First-principles data

AM05 gives SrPtAs (P6_3/mmc, hexagonal) a computed energy band gap of 0.00 eV. In experiments on it, the band gap is 0 eV (a metal, no gap).

rMS-RPBEl gives InAl2 (I4/mmm, tetragonal) (remark: doubtful) a mean Fermi speed of 11.62 10⁵ m/s.

DFT (r2SCAN) gives Ni2PdIn (P4/mmm) (on the lattice of Ni2AuIn) a mean nearest-neighbour distance of 2.687 Å and an average distance from the Pd site to its 12 nearest neighbors of 2.735 Å.

PET-OMAD-S (machine-learned potential) gives Pb3SnSeTe3 (P4/mmm, tetragonal) (remark: without LO-TO splitting) a maximum zone-center phonon frequency (no LO-TO splitting) of 116 cm-1.

DD-RSH-CAM predicts that BaAlGaB2O7 (R3, rhombohedral) (+2.4% uniaxial strain along [11-20]) has a computed direct gap E_g,dir of 8.889 eV.

AM05 predicts that NiAg4Sn (C2/m, monoclinic) has a N(E) within ~0.2 eV of E_F of 0.409 states/eV per atom.

rev-vdW-DF2 gives CsCl-type MnPd (remark: not the ground state; doubtful) a mean Fermi speed of 4.833 10⁵ m/s.

hybrid DFT (HSE06) gives Al4CO4 (Cmc2_1, orthorhombic) (+0.5% biaxial strain in the (001) plane) a computed direct gap E_g,dir of 5.313 eV.

hybrid DFT (HSE06) gives PdNi2Sn4 (R-3m, rhombohedral) (at 16 GPa) a N(E) within ~0.2 eV of E_F of 0.238 states/eV per atom.

DFT (r2SCAN) gives LuScSi2O7 (C2, monoclinic) an average volume per atom of 12.0 A^3/atom.

hybrid DFT (HSE06) predicts that Mg2ScWO6 (R3, rhombohedral) has a formation energy of -2.67 eV atom⁻¹.

optPBE-vdW predicts that Sr2ScBiO6 (R-3, rhombohedral) has a formation energy of -2.67 eV atom⁻¹.

DFT (PBEsol) predicts that ZnSc2GeN4 (I-4, tetragonal) has a second-order elastic constant C33 of 190.9 GPa, a second-order elastic constant C44 of 83.81 GPa, a Voigt-Reuss-Hill Poisson ratio ν_VRH of 0.351, a polycrystalline longitudinal sound velocity of 7.030 km s⁻¹, an aggregate shear-wave velocity V_S of 3.368 km s⁻¹ and a θ_D from the mean sound velocity of 483.1 K.

MACE-MPA-0 (machine-learned potential) predicts that RbIO3 (Pmn2_1, orthorhombic) has a formation energy of -1.16 eV atom⁻¹.

PBEsol+D3(BJ) gives K2TeBr3Cl3 (Cm, monoclinic) (remark: doubtful) an electron effective mass of 0.62 m_e.

DFT (LDA) gives ZrMo2O8 (C2/m) (remark: doubtful: it includes the strain energy of another functional's geometry) a formation energy of -2.63 eV atom⁻¹.